First-principles data

Formula, Symmetry, Case, Functional, Remark, Result, measured
scheelite-type lutetium arsenate, -, -, HSE, -, calculated direct gap E_g^dir 5.92 eV, -
defect chalcopyrite mercury gallium selenide, -, -, HSE, -, calculated direct gap E_g^dir 1.86 eV, "smallest direct gap = 1.95 eV (thiogallate, 300 K, optical)"
RbCuCoF6, Cc, -, r2SCAN+U, -, formation energy from the elements -2.31 eV per atom, -
Mo2BrF5, I41md, -, r2SCAN+U, -, maximum altermagnetic spin splitting 0.36 eV; avg. altermagnetic splitting ΔE_avg 0.072 eV; energy by which the lowest altermagnetic ordering is favored over its best non-AM competitor 6.8 meV per magnetic atom, -
TiMo2B6, R-3m, -, r²SCAN, -, elastic shear modulus 248 GPa; Young's modulus of elasticity 580 GPa, -
TiFeSb, P4/nmm, ISPIN = 1, r2SCAN+rVV10, -, formation energy from the elements -0.22 eV per atom, -
cubic titanium dihydride, -, -, r²SCAN, the magnetic order is undecided, maximum on-site magnetic moment 0.14 μ_B; μ_0M 0.12 T; unsigned degree of spin polarisation at E_F 11 %; ferromagnetic stabilization energy relative to the lowest competing magnetic order 2 meV per magnetic atom, -
KB2F7, P21/c, -, G₀W₀@r2SCAN, -, smallest direct quasiparticle gap from G0W0 on top of r2SCAN 13.80 eV; energy of the minimum direct gap above E_g in r²SCAN-based G₀W₀ 0.01 eV, -
K5Mn6Sb4As2, I4/mmm, -, GGA-PBE, -, formation energy from the elements -0.24 eV per atom, -
LiAgPb2F6, P21/c, -, "a learned potential, on a structure that the potential relaxed and DFT didn't", -, "MLIP-relaxed volume (no DFT relaxation) 14.34 Å3/atom; MLIP formation energy (MLIP-relaxed structure, no DFT relaxation) -2.213 eV per atom; MLIP energy above competing phases (MLIP-relaxed structure, no DFT relaxation) 34 meV atom⁻¹", -
InIBr2, C2/m, -, optB86b-vdW, -, formation energy from the elements -0.63 eV per atom, -
Mn2(OH)3I, P21/m, -, r2SCAN+rVV10, -, total magnetic moment per atom 0.00 Bohr magnetons per atom, -
BaGeH3, C2/m, -, HSE, -, calculated direct gap E_g^dir 2.12 eV; density ρ 3.66 g/cm^3; energy above the convex hull of competing phases 99 meV atom⁻¹, -
MnSnO4, Pnc2, -, r2SCAN+rVV10, -, density ρ 6.32 g/cm^3; crystal binding energy relative to isolated atoms 4.99 eV per atom, -
Na3CuFe2O6, C2, -, r²SCAN, -, total magnetic moment per atom 0.00 Bohr magnetons per atom, -
Nb2VS4, Pc, -, r2SCAN+rVV10, -, cell volume per atom 17.3 Å3/atom, -
Al2VO4, Imma, -, r2SCAN+U, -, maximum on-site magnetic moment 2.13 μ_B; μ_0M 0.00 T; ferromagnetic stabilization energy relative to the lowest competing magnetic order -228.4 meV per magnetic atom, -
La2GeI2, Pmmn, -, r2SCAN+rVV10, -, calculated band gap 0.23 eV, -
Gd2GaAlO6, R-3, -, r2SCAN+rVV10, -, maximum on-site magnetic moment 6.86 μ_B; μ_0M 0.00 T; ferromagnetic stabilization energy relative to the lowest competing magnetic order -2 meV per magnetic atom, -
Ta2CoB2, P4/mbm, ISPIN = 1, GGA-PBE, -, elastic shear modulus 161 GPa; Young's modulus of elasticity 406 GPa, -
GaCrV2O6, R3, element: V, PBEsol+U+V, -, mean U_LR 5.92 eV; mean extended Hubbard parameter V for metal–ligand pairs (linear response) 0.98 eV; d-state share of the valence band edge calculated with PBEsol+U+V 47 %, -
Rb3CrO4, I-42m, -, GGA-PBE, -, total magnetic moment per atom 0.12 Bohr magnetons per atom, -
HgAu2SnSe4, I222, -, r2SCAN+rVV10, -, bulk elastic modulus 25 GPa, -
SrCoO2, Cmcm, -, r2SCAN+U, -, calculated direct gap E_g^dir 2.77 eV, -
CaB2C4, C2, -, r²SCAN, -, density ρ 2.30 g/cm^3; crystal binding energy relative to isolated atoms 6.74 eV per atom, -
LiCoPO4, Pc, -, r2SCAN+U, -, calculated direct gap E_g^dir 4.13 eV, "LiCoPO4 (Pnma): optical gap = 4.6 eV (powder, main absorption edge in diffuse reflectance)"
Pb2TiO4, Imm2, -, vdW-DF-cx, -, cell volume per atom 14.3 Å3/atom, -
Na3AgCu2O6, Pmmm, -, HSE, -, calculated band gap 1.93 eV, -
Lu2Hf5O13, P1, -, r2SCANh, -, cell volume per atom 11.7 Å3/atom, -
CsAuTe, Pmma, -, an optimally tuned hybrid with spin-orbit coupling, -, calculated band gap 2.19 eV, -
Si2O3(SO4), P41212, -, HSE, -, calculated band gap 7.44 eV, -
Ca2CrTaO6, P21/c, -, r2SCAN+U, -, density ρ 5.92 g/cm^3; energy above the convex hull of competing phases -37 meV atom⁻¹, -